First-principles data

[PBE] (110) thortveitite-type indium disilicate surface, 10.5 Å thin film: ionization potential (IP) = 7.25 eV
[PBE] calcium nitride fluoride (Ca2NF) (R-3m, rhombohedral), (11-20)-oriented surface, 7.1 Å thin film: ionization potential (IP) = 2.90 eV
[LDA] (10-10) SnGe surface (P63mc, hexagonal), H-terminated 7.5 Å slab: ionization potential (IP) = 4.64 eV
[PBEsol] H2Al2SO3, two-dimensional structure (remark: doubtful): ionization potential (IP) = 2.84 eV
[r2SCAN+D3(BJ)] 1T-hafnium disulfide, two-dimensional structure, 3-layer slab: ionization potential (IP) = 6.68 eV
[LDA] CdHgSSe (R3m), (11-20) surface, 6.5 Å film: ionization potential (IP) = 5.86 eV
[PBE0@PBE] (110) beta-silicon carbide surface, H-terminated 6.1 Å slab: ionization potential (IP) = 6.17 eV
[PBE] Al5P3As2, slab cut parallel to the (100) plane, roughly 8 Å in thickness, a {110} face of the cubic parent, outermost arsenic substituted with antimony: ionization potential (IP) = 5.41 eV
[PBEsol] rock-salt SnTe (Fm-3m), (001) surface, 6.3 Å film: ionization potential (IP) = 3.88 eV
[PBE+D3(BJ)] InGa2PAs2 (P3m1), (11-20) surface, 6.1 Å film: ionization potential (IP) = 5.09 eV
[PBE] GaAl2P3 (P3m1), (11-20) surface, 7.7 Å film: ionization potential (IP) = 5.66 eV
[PBE] indium antimonide (InSb), (110)-oriented surface, 14.1 Å thin film: ionization potential (IP) = 4.52 eV; vs observed: ionisation energy 4.77 eV (single crystal, (110) face, 300 K, p-type, 5e14 cm-3, photoelectric emission)
[PBE] (010) GeSi2N4 surface (P21/m, monoclinic), 7.4 Å thin film: ionization potential (IP) = 5.82 eV
[vdW-DF-cx] Sn3S4Se2 (Cm, monoclinic), two-dimensional structure, layer count 1 (remark: doubtful): ionization potential (IP) = 6.33 eV
[PBE0@PBE] (100) GeSi2 surface (C2/m, monoclinic), H-terminated 11.7 Å slab: ionization potential (IP) = 5.27 eV
[PBEsol] InGaSe2, two-dimensional structure (remark: doubtful): ionization potential (IP) = 5.31 eV
[HSE06+D3(BJ)-ATM] MoWS4, two-dimensional structure: ionization potential (IP) = 6.23 eV
[HSE06@PBE] (110) CsTlClI surface (P4mm, tetragonal), 3.4 Å thin film: ionization potential (IP) = 5.40 eV
[HSE06@PBE] RbAuI3 (C2/m), (100) surface, 17.6 Å film: ionization potential (IP) = 5.56 eV
[optB88-vdW] AlBN2, slab cut parallel to the (11-20) plane, thickness: approx. 7 Å, indexing: ordered cell, substitution: Sc for outermost Al: ionization potential (IP) = 3.59 eV
[PBE] Mg2SSe (R3m), (11-20) surface, 14.2 Å film: ionization potential (IP) = 6.42 eV
[LDA] (010) TlBS3 surface (P21/c, monoclinic), 11.8 Å thin film: ionization potential (IP) = 4.91 eV
[PBE] (110) chalcopyrite cadmium germanium arsenide surface, 8.4 Å thin film: ionization potential (IP) = 4.87 eV
[PBE0@PBE] GaAlO3 (R-3), (0001) surface, 4.5 Å film: ionization potential (IP) = 7.55 eV
[PBEsol] (11-20) GeSi3 surface (P3m1, trigonal), H-terminated 7.7 Å slab: ionization potential (IP) = 4.80 eV
[r2SCAN+D3(BJ)] In4Ga2TeSe5 (Cm, monoclinic), two-dimensional structure, layer count 1: ionization potential (IP) = 5.74 eV
[PBE+D3(BJ)] InB2N3, two-dimensional structure: ionization potential (IP) = 5.28 eV
[r2SCAN+rVV10] BaLa2HfO6, (001) film, about 9 Å thick (on the ordered crystal's own axes), with Y for the outermost La: ionization potential (IP) = 5.00 eV
[SCAN] aluminum antimonide (AlSb), (110)-oriented surface, 8.7 Å thin film: ionization potential (IP) = 5.07 eV; vs observed: ionisation energy 5.22 eV ((110) face)
[PBEsol] SnGeSeTe (Pmc21, orthorhombic), two-dimensional structure, 2-layer slab (remark: doubtful): ionization potential (IP) = 4.33 eV
[PBE] (110) SiGeO4 surface (I41md, tetragonal), 6.5 Å thin film: ionization potential (IP) = 8.70 eV
[rev-vdW-DF2] LiNH2O3 (P21/c, monoclinic), two-dimensional structure, layer count 1: ionization potential (IP) = 6.42 eV